| formula | space group | case | method | remark | calculated smallest direct gap [eV] | experimental value |
|---|---|---|---|---|---|---|
| rock-salt PbSe | Fm-3m | under biaxial strain of +1% in the (110) plane, other dimensions fixed | rVV10 | - | 0.407 | unstrained PbSe (rocksalt, Fm-3m): smallest direct gap 0.29 eV (300 K) |
| Cd2 Pb2 Se5 Zn1 | R3m | in the Cd2Hg2ZnSe5 lattice | revTPSS | - | 1.302 | - |
| Br4 Cs3 Rb1 | Cmmm | - | TASK | - | 7.566 | - |
| MgCd2BeSSe3 | Pm | - | HSE06 | - | 2.103 | - |
| SrGa2SiN4 | I-42m | on the lattice of CaGa2SiN4 | M05-2X | - | 6.508 | - |
| Bi1 In2 La1 Te4 | P2/m | under biaxial strain of +3.6% in the (001) plane, other dimensions fixed | HSE06 | doubtful: the gap is so narrow that the bands may be crossed or inverted | 0.973 | - |
| Cd4 Hg2 S3 Se3 | P3m1 | - | SOGGA | doubtful: the gap is so narrow that the bands may be crossed or inverted | 0.025 | - |
| CaTiF6 | Fm-3m | +2% uniaxial strain along [110], other dimensions held | HSE06 | - | 6.989 | - |
| Li4SrP2 | R-3m | - | SCAN0 | - | 3.418 | - |
| LiNbO3-type ZnGeO3 | - | uniaxial [11-20] strain of +2%, laterally clamped | PBEsol | - | 1.462 | - |
| γ-Ge3N4 | Fd-3m | - | HSE06 | - | 3.500 | - |
| wurtzite ZnSe | P63mc | - | LDA | - | 1.287 | band gap 2.87 eV (at 15 K, by transmission spectroscopy, on a single crystal) |